DFT results

PuPt (001) surface (space group #63), 8.5 Å thick layer | PET-OMat-S (machine-learned potential) | surface energy: 1.07 J/m2
Ta4W5 (101) surface (space group #139), 12.1 Å thick layer | r2SCAN+SOC | work function: 3.96 eV
La3Mn2N5 (100) surface (space group #71), 3.6 Å thick layer | HSE (remark: not the ground state) | ionization energy: 1.87 eV
TaSe2 (space group #64) | rev-vdW-DF2 | calculated band gap: 0.00 eV; vs experiment: TaSe2 (P63/mmc): band gap = 0 eV (a metal, no gap)
CsYCdBr6 (space group P312), (11-20) surface, 3.6 Å film | SOGGA | electron affinity: 2.83 eV
IrAuSn4 (space group #123) | PET-OMat-S (machine-learned potential) (remark: without LO-TO splitting) | top optical phonon: 152 cm-1
GeSi11 (space group R3), neutral Si-on-Ge antisite, 48-atom cell | mBEEF | calculated widest gap near the Fermi level: 0.841 eV | calculated gap between filled and empty levels: 0.841 eV
Ti5Nb (010) surface (space group #38), 8.2 Å thick layer | r²SCAN | work function: 3.35 eV
beta-MoGe2 | r2SCAN+SOC | density of states within about 0.4 eV of the Fermi level: 0.200 states/eV per atom
BaRh2SnAs (space group #107) | HSE | density of states within about 0.4 eV of the Fermi level: 0.352 states/eV per atom
Ba2CaRuO6 (space group #87), neutral O vacancy (site 1 of 2), 30-atom supercell, referenced to the pure elements | HSE (remark: not the ground state; doubtful: it includes the strain energy of another functional's geometry) | defect formation energy: 0.85 eV
Hf3Ta3NbC7 (space group #1) | HSE | density of states within about 0.4 eV of the Fermi level: 0.223 states/eV per atom
Fe3N2 (space group Pnma), (100) surface, 5.7 Å film | HSE | calculated band gap: 0.00 eV
RhAu2Bi4 (space group C2/m), neutral Rh-on-Au antisite (next to 2 Au and 6 Bi), 28-atom cell, from the pure elements | optB88-vdW (remark: doubtful: it includes the strain energy of another functional's geometry) | defect formation energy: -0.06 eV
Ni3Cu (space group #123), substitutional Ag on the Cu site, 1/8 substitution | OFR2 | density of states within about 0.4 eV of the Fermi level: 1.159 states/eV per atom | spin polarisation near the Fermi level: -59.42 % | net spin moment of the cell: 13.68 μB | largest spin moment on one atom: 0.652 μB
CrFeCo2 (space group #123) | r²SCAN (remark: doubtful) | density of states within about 0.4 eV of the Fermi level: 0.617 states/eV per atom | spin polarisation near the Fermi level: -85.89 % | largest spin moment on one atom: 3.139 μB
TaWS4 (space group Pmmn), sheet, 2 layers | MS-PBEl | calculated band gap: 0.00 eV
ordered Mg0.5Zn0.5Se (010) surface (space group #26), 21.3 Å thick layer | PBEsol+D3 (remark: doubtful: it includes the strain energy of another functional's geometry) | surface energy: 0.60 J/m2
InAl3As3Sb (11-20) surface (space group #160), 4.2 Å thick layer | HSE | electron affinity: 3.46 eV
CsCl-type NiMn, substitutional Zn on the Mn site, 6.25% Zn doping | PBEsol+DMFT | largest lasting moment of a d shell in the paramagnet: 3.531 μB | largest instantaneous moment of a d shell: 3.683 μB
PtSn2V2Se10 (space group Cm), sheet, 1 layer | rVV10 (remark: not the ground state; doubtful) | work function: 5.64 eV
anatase TiO2 (space group I41/amd), Pt substituting for Ti, 1 in 10 | GFN1-xTB (tight binding) | calculated widest gap near the Fermi level: 1.773 eV | calculated gap between filled and empty levels: 1.773 eV; vs experiment: undoped TiO2 (anatase, I41/amd): band gap = 3.2 eV
BeZnTe2, slab cut parallel to the (010) plane, thickness ≈ 8 Å, indexed as {11-20} in the underlying hexagonal cell, S substituted for the outermost Te | r²SCAN | calculated smallest direct gap: 3.084 eV
WIr3, (100) film, about 9 Å thick ({0001} on the underlying hexagonal axes), with Co for the outermost Ir | HSE | calculated band gap: 0.00 eV